Crystal  Symmetry  System  Functional  Remark  Electron effective mass m* [m_0]  measured
orthorhombic CI3F  No. 62  at 6 GPa  r²SCAN+D3(BJ)  doubtful  1.12  -
zinc-blende beryllium sulphide  No. 216  -1% biaxial strain in the (001) plane  DFT-r2SCAN  -  0.36  -
orthorhombic CaN6  No. 70  -2.4% biaxial strain in the (100) plane  DFT-PBEsol  -  0.80  -
trigonal InGaP2  No. 156  -1.5% biaxial strain in the (0001) plane  GLLB-SC  -  0.19  InGaP2 (alloy, F-43m): electron mass = 0.092 m_e (film, optically detected cyclotron resonance)
C30H36Br2N2S4  P-1  -  LAK  -  2.06  -
monoclinic InAl2P3  No. 12  at 1.5 GPa  DFT-r2SCAN  doubtful  0.24  -
monoclinic B2SbAs  No. 8  +2% uniaxial strain along [100]  HSE12s  -  0.29  -
tetragonal CsHI2  No. 140  -1.5% uniaxial strain along [100]  r²SCAN+SOC  -  0.68  -
rhombohedral cesium hexafluoroosmate(V)  No. 166  -  DFT-PBEsol  doubtful: two programs disagree under PBEsol  4.92  -
cubic KYbBr3  No. 221  +0.75% biaxial strain in the (111) plane  r²SCAN+SOC  -  0.38  -
tetragonal MgCu2I4  No. 121  -  DFT (LDA)  -  0.20  -
monoclinic LiCdAlTe3  No. 8  -  DFT-HSE06  -  0.20  -
tetragonal AgYF4  No. 123  -  DFT-r2SCAN  -  0.57  -
Cd4Mg3S6Se  R3m  -  DFT-PBEsol  -  0.18  -
triclinic C6H6B2F2O4  No. 2  -  HSE06+D3  -  1.41  -
orthorhombic CaH2F4  No. 70  -  EV93  -  0.60  -
monoclinic C2H8MgN2O4S2  No. 14  at 8 GPa  r²SCAN+D3(BJ)  -  1.12  -
triclinic C4H5BrN2O  No. 2  -1% biaxial strain in the (001) plane  r²SCAN+D3(BJ)  doubtful  4.48  -
orthorhombic C12H8O4S4  No. 20  -1.2% biaxial strain in the (001) plane  r²SCAN+D3(BJ)  -  1.69  -
BaCaSc4O8  F-43m  -  DFT-r2SCAN  -  0.90  -
monoclinic Ca8Te3SeF8  No. 12  on the lattice of Ca8Te3SeH8  DFT-PBEsol  doubtful  1.40  -
monoclinic Ga2Al8P4Sb5As  No. 5  +2% biaxial strain in the (001) plane  DFT-PBEsol  -  0.14  -
monoclinic Ga5P3As2  No. 5  -3% biaxial strain in the (010) plane  rSCAN  doubtful  0.30  -
K2Sn4SeS7  P1  +1% biaxial strain in the (010) plane  DFT-PBEsol  -  0.81  -